First-principles data

HSE06 gives Pb4SiGe3 (P3m1, trigonal) (-0.75% biaxial strain in the (10-10) plane) a density of states within about 0.2 eV of the Fermi level of 0.055 states/eV per atom, an energy relative to the unstrained cell of 1.029 meV/atom and a mean in-plane stress, positive in tension of -0.728 GPa.

AM05 gives InAuNiPd (Pmmm, orthorhombic) (-3% biaxial strain in the (001) plane) a density of states within about 0.2 eV of the Fermi level of 0.298 states/eV per atom, an energy relative to the unstrained cell of 23.29 meV/atom and a mean in-plane stress, positive in tension of -8.724 GPa.

mBEEF gives CuAg (Pmmn) a formation energy of 0.13 eV per atom.

r2SCAN gives BiIn3ZnTe4 (P1, triclinic) a volume of 35.5 Å³ per atom.

HSE06 gives NbTa2Na3O9 (Cmmm, orthorhombic) a computed smallest direct gap of 3.724 eV.

MACE-MPA-0 (machine-learned potential) predicts that ZnCd2MgS3O (Pm, monoclinic) has a formation energy of -1.02 eV per atom.

PBEsol gives BaSi6N8O (Imm2, orthorhombic) (-3.6% biaxial strain in the (001) plane, other dimensions held) a lowest optical phonon at the zone centre (negative if imaginary) of 78.44 cm⁻¹, a mean electronic relative permittivity of 4.329 and a long-wavelength refractive index (mean over directions) of 2.081.

PBEsol predicts that PbSrSO6 (P312, trigonal) has a mean electron effective mass of 0.43 electron masses.

HSE06+D3(BJ) gives PtSnS2Te2 (P3m1, trigonal) a bulk modulus of 46 GPa.

HSE06 predicts that NbRuSi2 (P4/nmm) has a volume of 14.8 Å³ per atom.

HSE06 predicts that NbTaGe (Fmmm, orthorhombic) has a volume of 16.8 Å³ per atom.

PBEsol+SOC gives Cu2SiO4 (I-42d, tetragonal) a net magnetic moment of 0.18 μB per atom.

r2SCAN+SOC predicts that CdSnAsBi (I212121, orthorhombic) has a formation energy of -0.04 eV per atom.

CAM-B3LYP gives Ru3As7P5 (P1) a bulk modulus of 129 GPa.

HSE06 predicts that Sr6As3P (Cm, monoclinic) (remark: doubtful: it relaxed to a cell whose proportions differ from the given one's by over 8%) has a hole mass (harmonic mean over directions) of 0.513 m_e, a shear modulus (Hill average) of 13.28 GPa, a Young's modulus (Hill average) of 34.53 GPa, a highest zone-centre vibration of the computed cell of 230.6 cm⁻¹, a Poisson's ratio (Hill average) of 0.300 and a longitudinal speed of sound in a polycrystal of 3.449 km/s.

LDA gives Nb2Ru (I4/mmm) a computed band gap of 0.00 eV.

HISS gives RuNb2Ti2 (R-3m, rhombohedral) a volume of 16.3 Å³ per atom.

HLE16 gives Zn4InGaO7 (P63/mmc) a computed band gap of 3.00 eV. As measured, Zn4InGaO7 (amorphous) has an optical gap of 2.85 eV (298 K, nominal target composition, film Zn content differs, Tauc plot).

HSE06 predicts that Al2In4AsPSb4 (C2, monoclinic) has a computed band gap of 0.67 eV.

r2SCAN+SOC gives Ir5Fe (Cmmm, orthorhombic) a net magnetic moment of 0.00 μB per atom.

r2SCAN gives TaW2 (Cmme) a lattice constant a of 3.191 Å, a lattice constant b of 4.564 Å, a lattice constant c of 13.60 Å, a density of 18.40 g/cm³ and a mean distance to the nearest neighbour of 2.741 Å.

PBEsol gives TaLaBa2O6 (R-3, rhombohedral) (+2.4% biaxial strain in the (10-10) plane) a volume of 16.1 Å³ per atom.

HSE06 gives chalcopyrite silver gallium diselenide (+1.6% uniaxial strain along [110]) (remark: without LO-TO splitting) a highest zone-center phonon frequency of 242 cm⁻¹. When unstrained AgGaSe2 (I-42d) is measured, the highest zone-centre phonon is 252 cm⁻¹ (by infrared spectroscopy).

r2SCAN gives HgMg4S2Se3 (R3m, rhombohedral) a mean electron effective mass of 0.19 electron masses.